Computed values

formula & space group & case & experiment & functional & remark & volume [Å³ per atom] \\
\hline
Ag4CaBi2 & R-3m & - & - & TM & - & 22.4 \\
manganese aluminum & Pm-3m & biaxial ε$_∥$ = -1%, (111) plane & - & SCAN+rVV10 & - & 13.4 \\
GaBNP & P3m1 & - & - & r²SCAN & - & 11.8 \\
WC-type ruthenium monoboride & - & - & - & r²SCAN & - & 10.1 \\
rocksalt tin telluride & - & under uniaxial strain of -0.75% in the [001] direction & unstrained SnTe (Fm-3m): volume = 31.45 Å³/atom (diffraction) & vdW-DF3-opt1 & - & 31.4 \\
Na$_2$GeMoN$_4$ & I-4 & under uniaxial strain of -0.8% in the [001] direction & - & GGA-PBEsol & - & 14.1 \\
Be2Hg2Se3Te & R3m & - & - & GGA-PBEsol & - & 23.7 \\
InSn & P4/mmm & -2% uniaxial strain along [100] & - & HSE & doubtful: the k-mesh, or the interpolation on it, may be too coarse & 26.8 \\
Ti$_3$Al$_5$ intermetallic & Pmm2 & - & - & r²SCAN & - & 16.2 \\
Zr2TiGeO8 & C222 & - & - & GGA-PBEsol & - & 12.6 \\
Al$_3$AsSb$_2$ & P3m1 & - & - & GGA-PBEsol & - & 27.1 \\
Na$_2$Li$_2$SrP$_2$ (sodium lithium strontium phosphide) & R-3m & - & - & r²SCAN & - & 20.8 \\